First-principles data

Calculations on gamma-CuI (F-43m) (+2% biaxial strain in the (111) plane) with rSCAN yield a theoretical minimum direct band gap of 1.421 eV. In experiments on unstrained CuI (zincblende, F-43m), the band gap is 3.12 eV (4 K, exciton absorption series).
Calculations on wurtzite cadmium sulfide (P63mc) with SevenNet-l3i5 (machine-learned potential) yield an isotropic shear modulus μ (Hill approximation) of 15.06 GPa, a Young's modulus (Voigt–Reuss–Hill average) of 41.28 GPa, a single-crystal elastic constant C11 of 74.11 GPa, a single-crystal elastic constant C12 of 45.60 GPa, a single-crystal elastic constant C13 of 38.80 GPa and a single-crystal elastic constant C33 of 83.90 GPa. In the lab, it shows a shear modulus of 15 GPa, a Young's modulus of 42 GPa, a C11 of 90.7 GPa, a C12 of 54 GPa, a C13 of 48 GPa (wurtzite, single crystal, isothermal, static bending and torsion) and a C33 of 93.7 GPa (300 K).
Calculations on a 2D sheet of PbSnO2 with DFT-HSE06 (remark: doubtful) yield an electron affinity of 3.01 eV.
Calculations on MgZnHgTe3 (Imm2) (+1% biaxial strain in the (001) plane) with DFT-r2SCAN yield a longest center-to-vertex distance in the Hg coordination polyhedron of 2.844 angstrom and a lattice strain perpendicular to the (001) planes of -1.284 %.
With PW91, we obtain for Mn2Ni2N (Cmmm) (P = 3 GPa) a magnetization M of 1.22 μB per atom.
With mBJ, we obtain for ordered In0.5Al0.5N (R3m) an effective mass of electrons of 0.22 m_0.
Calculations on Ba2ZrPbO6 (Fm-3m) with DFT-r2SCAN yield a mean atomic volume of 15.3 Å3/atom.
Calculations on a 2D sheet of Ta2PdS6 (biaxial in-plane strain ε = +0.8%) with DFT-r2SCAN yield a density of states within about 0.2 eV of the Fermi energy of 0.118 states/eV per atom.
With DFT-PBEsol, we obtain for a 2D sheet of VNbTe4 (remark: doubtful: it includes the strain energy of another functional's geometry) a formation enthalpy of -0.32 eV/atom.
Calculations on LuSiGeNbO8 (I-4m2) with DFT-PBEsol yield a mean atomic volume of 11.3 Å3/atom.
With DFT-r2SCAN, we obtain for InSn (P63/mmc) ((11-20) in-plane biaxial strain of +1%) (remark: doubtful) an average Fermi velocity of 11.15 10⁵ m/s.
With DFT-PBE, we obtain for CaMgF4 (Pmn21) a theoretical energy gap of 6.35 eV.
With PBE+U, we obtain for VPO4F (C2/c) a largest atomic spin magnetic moment of 1.040 Bohr magnetons.
Calculations on ThRu2Ge2 (I4/mmm) (uniaxial strain ∥ [110]: +1.6%, transverse dimensions constant) with r2SCAN+rVV10 yield a density of states within about 0.2 eV of the Fermi energy of 0.432 states/eV per atom.
Calculations on anti-Ruddlesden–Popper Ca4As2O (I4/mmm) with DFT-r2SCAN yield a unit-cell edge length a of 4.547 angstrom, a c of 15.40 angstrom, a mass per unit volume of 3.401 g/cc and a mean nearest-neighbour distance of 2.572 angstrom. In experiments on Ca4As2O (I4/mmm), a = 4.537 Å.
Calculations on Hg2SSe (P3m1) (+0.5% uniaxial strain along [0001]) with DFT-PBE yield a theoretical energy gap of 0.00 eV.
Calculations on ScNiAs (F-43m) with DFT-PBEsol yield a lowest Γ-point phonon frequency excluding acoustic modes (imaginary reported as negative) of 216.5 cm-1, an average electronic part of the relative permittivity of 17.42, an isotropically averaged refractive index n(λ → ∞) of 4.174 and a birefringence n∥ − n⊥ relative to the optic axis of 0.000.
With DFT-r2SCAN, we obtain for TaNb5N6 (P-6m2) ((0001) in-plane biaxial strain of +2.4%) a density of states within about 0.4 eV of the Fermi energy of 0.213 states/eV per atom.
Calculations on HfSSe (P3m1) (uniaxial strain ∥ [0001]: +4.5%, transverse dimensions constant) with PBE+D3(BJ) yield a strain energy of 4.723 meV atom⁻¹ and a uniaxial stress σ (positive in tension) of 1.378 GPa.
With DFT-PBEsol, we obtain for Y6ZnGaC2 (Fm-3m) a theoretical energy gap of 0.00 eV.
With DFT-PBE, we obtain for rutile germanium dioxide (P42/mnm) a single-crystal elastic constant C33 of 501.7 GPa, a single-crystal elastic constant C44 of 130.3 GPa, an isotropic Poisson ratio (VRH) of 0.248, a speed of sound (longitudinal, polycrystalline) of 7.857 km/s, an isotropic aggregate VS of 4.551 km/s and an elastic-constant Debye temperature TD of 703.9 K. Experimentally, it has a C33 of 599.4 GPa (rutile structure, 298 K), a C44 of 161.5 GPa (rutile structure, 298 K), a Poisson's ratio of 0.26 (tetragonal), a longitudinal speed of sound of 8.56 km/s (rutile, 298 K), a transverse speed of sound of 4.85 km/s (rutile, polycrystal) and a Debye temperature of 773.3 K (rutile, 293 K, from elastic constants, Hill average of single-crystal elastic constants, ultrasonic pulse).
With PET-OMAD-S (machine-learned potential), we obtain for KIr4O8 (I4/m) (-2% biaxial strain in the (001) plane) a strain energy of 6.110 meV atom⁻¹ and an average in-plane stress (tensile positive) of -4.129 GPa.
With DFT-r2SCAN, we obtain for TaNbCN (Pmm2) a unit-cell edge length a of 2.865 angstrom, a lattice constant b of 3.007 angstrom, a c of 5.183 angstrom, a mass per unit volume of 11.15 g/cc, a mean nearest-neighbour distance of 2.242 angstrom and a shortest bond length from Nb to its first coordination sphere of 2.239 angstrom.
Calculations on ordered MnSe0.5Te0.5 (P-6m2) (under uniaxial strain of -3.6% in the [0001] direction) with DFT-PBEsol (remark: doubtful) yield a density of states within about 0.2 eV of the Fermi energy of 0.320 states/eV per atom.